[DFT (r2SCAN)] CaNiSbH (Pnma, #62): E_form = -0.6 eV per atom
[the Bethe-Salpeter equation (on r2SCAN's bands)] Pb₂YF₇ (C2/c, #15): lowest singlet exciton binding energy from the Bethe–Salpeter equation = 0.715 eV, energy offset ΔE of the lowest optically bright exciton from the lowest singlet state = 146 meV, energy difference ΔE between the first non-dark singlet state and the lowest singlet state = 146 meV, singlet–triplet energy gap ΔE_ST = 454.6 meV
[hybrid DFT (HSE06)] Y₂Zn₃N₄ (P3m1, #156): theoretical direct band gap = 2.19 eV
[PBEsol, fully quasi-harmonic] Y₂ZrO₅ (P2₁/m, #11): fully quasi-harmonic average linear thermal expansivity at 300 K using the PBEsol functional = 9.2 10⁻⁶/K
[hybrid DFT (HSE06)] KAgO (P4₂/mmc, #131): theoretical band gap E_g = 1.9 eV
[DFT (PBE)] V₆GaSn (Pmna, #53): cell volume per atom = 15 Å3/atom
[DFT (PBE)] Ba₃InS₄Cl (I4/mcm, #140): total magnetic moment per atom = 0.0 Bohr magnetons per atom
[r2SCAN+U] FeVMoO₇ (R3̄, #148): cell volume per atom = 18 Å3/atom; vs experiment: FeVMoO7 (P-1): volume 14.30 Å³/atom (153 K, diffraction)
[DFT (r2SCAN)] KTaV₂O₈ (R3̄, #148), no spin: theoretical band gap E_g = 3.4 eV
[DFT (PBE)] ErSF (P4/nmm) (remark: 4f levels left out): theoretical band gap E_g = 1.3 eV
[r2SCAN+rVV10] NbSiSe4Br4 (P-1): cell volume per atom = 30 Å3/atom
[r2SCAN+U] Ag₃Ni₂F₇ (Cm, #8): min(E_non-FM) − E_FM = -6 meV per magnetic atom